DFT results

crystal; space group; system; lab value; functional; result
MgPdIn; F-43m; -; -; DFT (PBEsol); net spin moment 0.00 μ_B/atom
Gd3O(CO3)3(OH); P31c; -; -; HSE06 hybrid DFT; computed Eg 6.29 eV
BiCoTeO6; P-31c; -; -; r2SCAN meta-GGA; "rigidity modulus 76 GPa; elastic modulus (E) 197 GPa"
Na8SiO6; P63cm; (21-30)-oriented surface; -; r2SCAN meta-GGA; E_surf 0.66 J/m^2
TaAg3Te4; P-43m; -; -; SCAN; ΔHf -0.23 eV per atom
AlGeS3; R-3; -; -; optB86b-vdW; net spin moment 0.00 μ_B/atom
Nb6Li5KO12; P-3m1; -; -; r2SCAN meta-GGA; "crystallographic density Dx 5.68 g/cm³; E_compound − E_competing phases 9 meV atom⁻¹; cohesive energy per atom 5.95 eV per atom"
Ni7FeN; P1; -; -; r2SCAN meta-GGA; ΔHf 0.01 eV per atom
HP3-silicon disulfide; -; -; volume 21.34 Å³/atom (diffraction); r2SCAN meta-GGA; volume per atom 22.3 Å3/atom
AlRu3La2; R-3m; -; -; revTPSS; "crystallographic density Dx 9.02 g/cm³; electronic density of states at the Fermi level N(EF) 0.98 per eV per atom"
NiAs-type BaO; P63/mmc; -; BaO (rock salt, Fm-3m): shear modulus 36.7 GPa (280 K, adiabatic, Hill average of single-crystal constants, ultrasonic pulse); r2SCAN+rVV10; "rigidity modulus 31 GPa; elastic modulus (E) 82 GPa"
AgRa6S5; P-3m1; -; -; r2SCAN+rVV10; "crystallographic density Dx 6.12 g/cm³; E_compound − E_competing phases 54 meV atom⁻¹; cohesive energy per atom 4.27 eV per atom; electronic density of states at the Fermi level N(EF) 0.29 per eV per atom"
CuLaBaS3; Pnma; -; -; r2SCAN meta-GGA; volume per atom 23.8 Å3/atom
YCl2; P63/mmc; -; -; HSE06 hybrid DFT; computed Eg 1.02 eV
Ca6Bi2S9; Cmcm; -; -; r2SCAN+rVV10; "rigidity modulus 30 GPa; elastic modulus (E) 78 GPa"
Pd4Y3; R-3; (3-2-12)-oriented surface; -; r2SCAN meta-GGA; E_surf 1.26 J/m^2
VTi2BC2; Cmcm; -; -; r2SCAN meta-GGA; "rigidity modulus 194 GPa; elastic modulus (E) 466 GPa"
TcNaO3; Pn-3; -; -; r2SCAN meta-GGA; net spin moment 0.00 μ_B/atom
InAu4Pd5; Cmmm; (010)-oriented surface; -; r2SCAN meta-GGA; E_surf 1.13 J/m^2
Ga2ZnGeAs4; I-4; (100)-oriented surface; -; r2SCAN meta-GGA; E_surf 0.84 J/m^2
TaAuK2O4; P4/mmm; -; -; r2SCAN meta-GGA; "crystallographic density Dx 6.83 g/cm³; E_compound − E_competing phases 7 meV atom⁻¹; cohesive energy per atom 5.24 eV per atom"
MoCu2O6; P42/mnm; -; -; r2SCAN+U; K0 196 GPa
SnNbTa14; Cmmm; -; -; r2SCAN meta-GGA; K0 195 GPa
InLa5N4; P63/mmc; -; -; r2SCAN meta-GGA; "rigidity modulus 42 GPa; elastic modulus (E) 108 GPa"
Au2Pt6CaNaB2; P6/mmm; (10-12)-oriented surface; -; r2SCAN meta-GGA; E_surf 1.41 J/m^2
ZnSiS3; C2/m; -; -; a hybrid's calculation of manganese's light (HSE06 ΔSCF on r2SCAN+U's structure, scaled to measurement); Mn²⁺ photoluminescence (PL) energy 1.93 eV
Ni6RuZn; Fm-3m; -; -; r2SCAN meta-GGA; K0 201 GPa
Nb2Se3S3; P-1; -; -; r2SCAN meta-GGA; volume per atom 21.8 Å3/atom
PtCoFe; Imm2; -; -; r2SCAN meta-GGA; "crystallographic density Dx 13.22 g/cm³; E_compound − E_competing phases 65 meV atom⁻¹; cohesive energy per atom 5.23 eV per atom; electronic density of states at the Fermi level N(EF) 0.45 per eV per atom"
TiNbReHg; P4/nmm; -; -; r2SCAN meta-GGA; ΔHf -0.22 eV per atom
Cu2BaO2; I41/amd; -; -; HSE06 hybrid DFT; computed Eg 2.58 eV
AlSeF7; P-1; -; -; r2SCAN+rVV10; computed smallest direct gap 5.80 eV